Calculated properties

Q: What does PBEsol give for PdFe in P63/mmc, no. 194 ((0001) in-plane biaxial strain of -2%)?
A: The average volume per atom is 13 Å³ per atom.

Task: estimate the PBE+U result for SbFe3F12 in Im-3m, no. 229.
Answer: average volume per atom 16 Å³ per atom

Q: What does SevenNet-l3i5 (machine-learned potential) give for Al6Co2Pt in P4/mmm, no. 123?
A: The average volume per atom is 16 Å³ per atom.

Task: estimate the LDA result for SrSc2ZrO6 in R32.
Answer: average volume per atom 12 Å³ per atom

Q: What does MACE-MPA-0 (machine-learned potential) give for Fe2Mn in C2/m, no. 12?
A: The average volume per atom is 11 Å³ per atom.

Q: What does r²SCAN give for WMg6SeO12 in R-3, no. 148?
A: The average volume per atom is 10 Å³ per atom.

Q: What does PBEsol give for InFe2Tm in Fm-3m, no. 225?
A: The average volume per atom is 16 Å³ per atom.

Task: estimate the PBEsol result for ordered Sc0.5In0.5N in R-3m, no. 166 ((10-10) in-plane biaxial strain of -2%).
Answer: average volume per atom 12 Å³ per atom

Q: What does WC give for FeNi in P2/m, no. 10?
A: The average volume per atom is 11 Å³ per atom.
Experimentally, FeNi (P4/mmm) has a volume of 11.49 Å³/atom (diffraction).

Task: estimate the optB88-vdW result for CuSbPI in P3m1.
Answer: average volume per atom 25 Å³ per atom

Q: What does PET-OMAD-S (machine-learned potential) give for MAX-phase GaMo2C ((0001) in-plane biaxial strain of +2.4%)?
A: The average volume per atom is 13 Å³ per atom.

Task: estimate the PET-OMAD-S (machine-learned potential) result for AgInO in P4/mmm (at 2.5 GPa) (remark: doubtful: it relaxed to a cell whose proportions differ from the given one's by over 8%).
Answer: average volume per atom 16 Å³ per atom

Task: estimate the LDA result for AlIn2As3 in P3m1, no. 156.
Answer: average volume per atom 26 Å³ per atom

Q: What does PET-MAD-S 1.6 (machine-learned potential) give for Ti3Mo5N8 in Pmm2 (-1.5% uniaxial strain along [001])?
A: The average volume per atom is 10 Å³ per atom.

Q: What does PBEsol give for Ti3SrBa2O9 in P4mm, no. 99 ((001) in-plane biaxial strain of +2.4%)?
A: The average volume per atom is 13 Å³ per atom.

Task: estimate the SCAN result for InAlN2 in R-3m.
Answer: average volume per atom 10 Å³ per atom

Q: What does GFN1-xTB (tight binding) give for NbTi4N5 in C2/m, no. 12?
A: The average volume per atom is 9 Å³ per atom.

Task: estimate the r²SCAN result for TiPbS3 in Pm-3m, no. 221 (under 3 GPa pressure).
Answer: average volume per atom 21 Å³ per atom

Task: estimate the PBEsol result for cubic InAs in F-43m, no. 216 ((001) in-plane biaxial strain of -3%).
Answer: average volume per atom 27 Å³ per atom
In the lab, unstrained InAs (F-43m) shows a volume of 27.79 Å³/atom (diffraction).

Q: What does PBEsol give for C16 RhZr2?
A: The average volume per atom is 19 Å³ per atom.

Q: What does PET-OMat-S (machine-learned potential) give for Fe3PtNi3 in R3m (-2.4% biaxial strain in the (0001) plane)?
A: The average volume per atom is 12 Å³ per atom.

Task: estimate the MACE-MPA-0 (machine-learned potential) result for CdGaS2Cl in P2/m.
Answer: average volume per atom 24 Å³ per atom

Task: estimate the MACE-MPA-0 (machine-learned potential) result for RuSrO3 in C2/m, no. 12 ((100) in-plane biaxial strain of -1%).
Answer: average volume per atom 13 Å³ per atom
Measurements on unstrained RuSrO3 (Pnma) find a volume of 12.08 Å³/atom (diffraction).

Task: estimate the PBE result for Nb2TaN3 in Immm, no. 71.
Answer: average volume per atom 11 Å³ per atom

Q: What does PBE give for rhombohedral NbKO3?
A: The average volume per atom is 13 Å³ per atom.
Experimentally, NbKO3 (P4mm) has a volume of 12.98 Å³/atom (diffraction).

Task: estimate the PET-OMat-S (machine-learned potential) result for Rb3FeF6 in I4/mmm.
Answer: average volume per atom 21 Å³ per atom

Task: estimate the SevenNet-l3i5+D3(BJ) (machine-learned potential) result for Sc3Ga2AlN6 in Cm.
Answer: average volume per atom 10 Å³ per atom

Q: What does PBEsol give for LiSbTe2 in R-3m?
A: The average volume per atom is 27 Å³ per atom.

Task: estimate the r²SCAN result for TiZrPb2O6 in R3m, no. 160 ((0001) in-plane biaxial strain of -1%).
Answer: average volume per atom 13 Å³ per atom

Q: What does PBE give for Zn2CuO3 in P3m1, no. 156 (P3m1 chemical order, 33% hetero-pairs)?
A: The average volume per atom is 12 Å³ per atom.

Q: What does PBEsol give for cubic TiPbO3 in Pm-3m, no. 221?
A: The average volume per atom is 12 Å³ per atom.
In the lab, TiPbO3 (P4mm) shows a volume of 12.68 Å³/atom (298 K, diffraction).

Task: estimate the PBEsol result for Ga3InCdMgO8 in R3m, no. 160.
Answer: average volume per atom 12 Å³ per atom